Simulation summary

Calculations on MoGeO2 in C2/m (-2% (010) biaxial strain) with DFT-LDA yield a volume of 11 Å³ per atom.

Calculations on α-Al4SiC4 (under uniaxial strain of +2.25% in the [11-20] direction) with GGA-PBEsol yield a volume of 11 Å³ per atom. In experiments on unstrained Al4SiC4 (P63mc), the volume is 11.20 Å³/atom (298 K, diffraction).

With GGA-PBEsol, we obtain for AuCs2As in Cmcm (+0.75% (001) biaxial strain) a volume of 35 Å³ per atom.

With HSE, we obtain for VRbI3 in P63/mmc (remark: not the ground state) a volume of 40 Å³ per atom. In the lab, VRbI3 (P63cm) shows a volume of 37.76 Å³/atom (diffraction).

With GGA-PBEsol, we obtain for WBaF6 in Fm-3m (under uniaxial strain of +2% in the [001] direction) a volume of 24 Å³ per atom.

With MACE-MPA-0 (machine-learned potential), we obtain for MgPt2Cd in I4/mmm a volume of 17 Å³ per atom.

With rSCAN, we obtain for InScN2 in P-4m2 (under uniaxial strain of +1.5% in the [001] direction) a volume of 15 Å³ per atom.

Calculations on Al3Co8C in P422 with PET-OMat-S (machine-learned potential) yield a volume of 11 Å³ per atom.

Calculations on Mo5Ru3 in Cmmm with optB88-vdW yield a volume of 15 Å³ per atom.

With HSE, we obtain for AlIn2Sc2N5 in R-3m a volume of 11 Å³ per atom.

Calculations on LiNiRhSc in F-43m with GGA-PBEsol yield a volume of 14 Å³ per atom.

With r²SCAN, we obtain for Al2BP3 in P3m1 (at 3 gigapascals) a volume of 17 Å³ per atom.

With HSE, we obtain for WNb in Cmmm a volume of 17 Å³ per atom.

With r²SCAN, we obtain for InBiSb2Te6 in Imm2 a volume of 32 Å³ per atom.

With PET-MAD-S 1.6 (machine-learned potential), we obtain for Ga5N2P3 in R3m a volume of 16 Å³ per atom.

With r²SCAN, we obtain for LaCaPS in R3m a volume of 26 Å³ per atom.